- Co2GeO4 in Fd-3m: PBEsol+DMFT at 600 K, paramagnetic maximum DMFT instantaneous local moment √⟨m_z²⟩ 2.89 Bohr magnetons, largest PM-state long-lived site magnetic moment along one axis calculated with DMFT 2.9 Bohr magnetons, calculated energy gap of the paramagnetic state from dynamical mean-field theory 2.9 eV [measured: optical gap 3.16 eV (at an unstated temperature, by diffuse reflectance spectroscopy)]
- Ca2NiWO6 in P21/c: PBEsol+DMFT at 600 K, paramagnetic maximum DMFT instantaneous local moment √⟨m_z²⟩ 1.90 Bohr magnetons, largest PM-state long-lived site magnetic moment along one axis calculated with DMFT 1.9 Bohr magnetons, calculated energy gap of the paramagnetic state from dynamical mean-field theory 3.1 eV
- KCrO2 in P63/mmc, No. 194: PBEsol+DMFT at 600 K, paramagnetic maximum DMFT instantaneous local moment √⟨m_z²⟩ 3.08 Bohr magnetons, largest PM-state long-lived site magnetic moment along one axis calculated with DMFT 2.9 Bohr magnetons, calculated energy gap of the paramagnetic state from dynamical mean-field theory 2.8 eV
- BaFe2O4 in Cmc21: PBEsol+DMFT at 600 K, paramagnetic maximum DMFT instantaneous local moment √⟨m_z²⟩ 4.67 Bohr magnetons, largest PM-state long-lived site magnetic moment along one axis calculated with DMFT 4.6 Bohr magnetons, calculated energy gap of the paramagnetic state from dynamical mean-field theory 4.0 eV
- MnTeO3 in Pnma, No. 62: PBEsol+DMFT at 600 K, paramagnetic maximum DMFT instantaneous local moment √⟨m_z²⟩ 4.87 Bohr magnetons, largest PM-state long-lived site magnetic moment along one axis calculated with DMFT 4.9 Bohr magnetons, calculated energy gap of the paramagnetic state from dynamical mean-field theory 4.0 eV
- FeTa2O6 in P42/mnm, No. 136: PBEsol+DMFT at 600 K, paramagnetic maximum DMFT instantaneous local moment √⟨m_z²⟩ 3.87 Bohr magnetons, largest PM-state long-lived site magnetic moment along one axis calculated with DMFT 3.8 Bohr magnetons, calculated energy gap of the paramagnetic state from dynamical mean-field theory 1.8 eV
- Cr3SeBr7 in P3m1: PBEsol+DMFT at 600 K, paramagnetic maximum DMFT instantaneous local moment √⟨m_z²⟩ 3.36 Bohr magnetons, largest PM-state long-lived site magnetic moment along one axis calculated with DMFT 3.2 Bohr magnetons, calculated energy gap of the paramagnetic state from dynamical mean-field theory 1.3 eV
- CrNbVO6 in Pna21, No. 33: PBEsol+DMFT at 600 K, paramagnetic maximum DMFT instantaneous local moment √⟨m_z²⟩ 3.06 Bohr magnetons, largest PM-state long-lived site magnetic moment along one axis calculated with DMFT 2.9 Bohr magnetons, calculated energy gap of the paramagnetic state from dynamical mean-field theory 0.5 eV
- ZnCoGe2O6 in C2/c, No. 15: PBEsol+DMFT at 600 K, paramagnetic maximum DMFT instantaneous local moment √⟨m_z²⟩ 2.90 Bohr magnetons, largest PM-state long-lived site magnetic moment along one axis calculated with DMFT 2.9 Bohr magnetons, calculated energy gap of the paramagnetic state from dynamical mean-field theory 2.1 eV
- ErFe3(BO3)4 in R32: PBEsol+DMFT at 600 K, paramagnetic (remark: 4f moments left out; 4f levels left out) maximum DMFT instantaneous local moment √⟨m_z²⟩ 4.74 Bohr magnetons, largest PM-state long-lived site magnetic moment along one axis calculated with DMFT 4.7 Bohr magnetons, calculated energy gap of the paramagnetic state from dynamical mean-field theory 4.4 eV
- LaMn3Rh4O12 in Im-3, No. 204: PBEsol+DMFT at 600 K, paramagnetic maximum DMFT instantaneous local moment √⟨m_z²⟩ 4.04 Bohr magnetons, largest PM-state long-lived site magnetic moment along one axis calculated with DMFT 4.0 Bohr magnetons, calculated energy gap of the paramagnetic state from dynamical mean-field theory 1.8 eV
- Sr2CoMoO6 in Fm-3m, No. 225: PBEsol+DMFT at 600 K, paramagnetic maximum DMFT instantaneous local moment √⟨m_z²⟩ 2.87 Bohr magnetons, largest PM-state long-lived site magnetic moment along one axis calculated with DMFT 2.8 Bohr magnetons, calculated energy gap of the paramagnetic state from dynamical mean-field theory 1.3 eV
- La2YMn3P3O3 in P4/nmm, No. 129: PBEsol+DMFT at 600 K, paramagnetic maximum DMFT instantaneous local moment √⟨m_z²⟩ 4.39 Bohr magnetons, largest PM-state long-lived site magnetic moment along one axis calculated with DMFT 4.3 Bohr magnetons, calculated energy gap of the paramagnetic state from dynamical mean-field theory 0.6 eV
- CrGeSbO6 in P42nm, No. 102: PBEsol+DMFT at 600 K, paramagnetic maximum DMFT instantaneous local moment √⟨m_z²⟩ 3.08 Bohr magnetons, largest PM-state long-lived site magnetic moment along one axis calculated with DMFT 2.9 Bohr magnetons, calculated energy gap of the paramagnetic state from dynamical mean-field theory 2.7 eV
- spinel MgMn2O4 in I41/amd, No. 141: PBEsol+DMFT at 600 K, paramagnetic maximum DMFT instantaneous local moment √⟨m_z²⟩ 3.98 Bohr magnetons, largest PM-state long-lived site magnetic moment along one axis calculated with DMFT 3.9 Bohr magnetons, calculated energy gap of the paramagnetic state from dynamical mean-field theory 2.3 eV
- Cs2CrSnCl6 in C2/c, No. 15: PBEsol+DMFT at 600 K, paramagnetic maximum DMFT instantaneous local moment √⟨m_z²⟩ 3.99 Bohr magnetons, largest PM-state long-lived site magnetic moment along one axis calculated with DMFT 3.9 Bohr magnetons
- Pt3VO8 in C2/m, No. 12: PBEsol+DMFT at 600 K, paramagnetic maximum DMFT instantaneous local moment √⟨m_z²⟩ 1.61 Bohr magnetons, largest PM-state long-lived site magnetic moment along one axis calculated with DMFT 1.0 Bohr magnetons
- O3-LiFeO2: PBEsol+DMFT at 600 K, paramagnetic maximum DMFT instantaneous local moment √⟨m_z²⟩ 4.74 Bohr magnetons, largest PM-state long-lived site magnetic moment along one axis calculated with DMFT 4.7 Bohr magnetons, calculated energy gap of the paramagnetic state from dynamical mean-field theory 4.3 eV
- SrCu2(BO3)2 in I-42m: PBEsol+DMFT at 600 K, paramagnetic maximum DMFT instantaneous local moment √⟨m_z²⟩ 0.93 Bohr magnetons, largest PM-state long-lived site magnetic moment along one axis calculated with DMFT 0.8 Bohr magnetons
- NaAgMnI4 in I-4, No. 82: PBEsol+DMFT at 600 K, paramagnetic maximum DMFT instantaneous local moment √⟨m_z²⟩ 4.85 Bohr magnetons, largest PM-state long-lived site magnetic moment along one axis calculated with DMFT 4.8 Bohr magnetons, calculated energy gap of the paramagnetic state from dynamical mean-field theory 3.3 eV
- thortveitite-type Co2As2O7: PBEsol+DMFT at 600 K, paramagnetic maximum DMFT instantaneous local moment √⟨m_z²⟩ 2.93 Bohr magnetons, largest PM-state long-lived site magnetic moment along one axis calculated with DMFT 2.9 Bohr magnetons, calculated energy gap of the paramagnetic state from dynamical mean-field theory 3.2 eV
- MnCrF5 in C2/c, No. 15: PBEsol+DMFT at 600 K, paramagnetic maximum DMFT instantaneous local moment √⟨m_z²⟩ 4.92 Bohr magnetons, largest PM-state long-lived site magnetic moment along one axis calculated with DMFT 4.9 Bohr magnetons, calculated energy gap of the paramagnetic state from dynamical mean-field theory 4.5 eV
- HfVBr6 in P-31m, No. 162: PBEsol+DMFT at 600 K, paramagnetic maximum DMFT instantaneous local moment √⟨m_z²⟩ 3.06 Bohr magnetons, largest PM-state long-lived site magnetic moment along one axis calculated with DMFT 2.9 Bohr magnetons
- MnRe2O8 in C2/m, No. 12: PBEsol+DMFT at 600 K, paramagnetic maximum DMFT instantaneous local moment √⟨m_z²⟩ 4.80 Bohr magnetons, largest PM-state long-lived site magnetic moment along one axis calculated with DMFT 4.8 Bohr magnetons, calculated energy gap of the paramagnetic state from dynamical mean-field theory 2.9 eV